* TaNb<sub>3</sub> (space group No. 225): PBEsol polycrystalline P-wave velocity 4.769 km s⁻¹, polycrystalline shear wave velocity 2.019 km s⁻¹, Θ<sub>D</sub> (elastic) 261.6 K
* fcc Cu(001), 5.4 Å thick film: PBEsol average distance from each atom to its closest neighbor 2.500 angstrom, z<sub>max</sub> − z<sub>min</sub> of the slab's atomic positions 3.492 angstrom, shortest interatomic distance 2.500 angstrom
* In<sub>3</sub>GaSe<sub>4</sub> (space group No. 156): PBE+D3(BJ) cell parameter a 3.962 angstrom, unit cell dimension c 16.60 angstrom
* GeBiSbTe₄ (space group R3m), 2D slab, 1L: LAK (remark: doubtful) electron affinity (EA) 4.47 eV
* fcc Sr: r2SCAN+D3(BJ) G<sub>VRH</sub> 5.72 GPa, isotropic Young's modulus in the Voigt–Reuss–Hill (VRH) scheme 14.90 GPa, elastic constant C<sub>11</sub> 15.39 GPa, elastic constant C<sub>12</sub> 11.14 GPa, elastic constant C<sub>44</sub> 10.82 GPa, polycrystalline Poisson's ratio ν (Hill average) 0.302 [observed: shear modulus = 6.03 GPa (α (A1), 298 K), Young's modulus = 15.7 GPa (fcc, 300 K, annealed), C11 = 14.7 GPa (single crystal, 298 K), C12 = 9.9 GPa (single crystal, 298 K), C44 = 9.9 GPa (from measured phonon spectra), Poisson's ratio = 0.28 (fcc, polycrystal, derived from measured elastic moduli)]
* IrCoCu2Al4 (space group Cmm2), neutral Al vacancy (site 3 of 3), 32-atom cell, from the pure elements: PBEsol defect formation enthalpy ΔH<sub>f</sub> 2.93 eV
* chalcopyrite MgSnAs<sub>2</sub>(110), 6.5 Å thick film: revPBE+D3(BJ) calculated bandgap energy 0.52 eV
* fct FePt(110), 7.6 Å thick film: WC (remark: doubtful: it includes the strain energy of another functional's geometry) surface energy 2.69 J/m2
* TiAl<sub>2</sub> (space group No. 63), neutral titanium-site vacancy, 36-atom supercell, Ti-rich conditions: PET-OMat-S (machine-learned potential) defect formation enthalpy ΔH<sub>f</sub> 2.32 eV
* orthorhombic PtSi (space group No. 62): PBE (remark: doubtful: it includes the strain energy of another functional's geometry) enthalpy of formation -0.63 eV per atom [observed: formation enthalpy = -120 kJ/mol (298.15 K)]
* TaNb<sub>2</sub>N<sub>3</sub>(10-10) (space group No. 189), 4.5 Å thick film: PET-OMat-S (machine-learned potential) surface energy 2.23 J/m2
* KMgNiO6I (space group P312): HSE06 calculated bandgap energy 4.02 eV
* FeS (space group P4/nmm): rev-vdW-DF2 volume per atom 15.9 Å^3/atom [observed: volume = 17.03 Å³/atom (298 K, diffraction)]
* tetragonal BaNi<sub>2</sub>As<sub>2</sub>(100) (space group No. 139), 4.2 Å thick film: PBE surface energy 0.61 J/m2
* HfTa2Nb3N6 (space group Pm), neutral Nb vacancy (site 1 of 3), 24-atom cell, from the pure elements: PBEsol defect formation enthalpy ΔH<sub>f</sub> 1.84 eV
* NbSeTe (space group P63mc): rev-vdW-DF2 cell parameter a 3.557 angstrom, unit cell dimension c 13.42 angstrom, volumetric mass density 6.761 g/cm³, average distance from each atom to its closest neighbor 2.673 angstrom, average layer spacing d<sub>avg</sub> 6.711 angstrom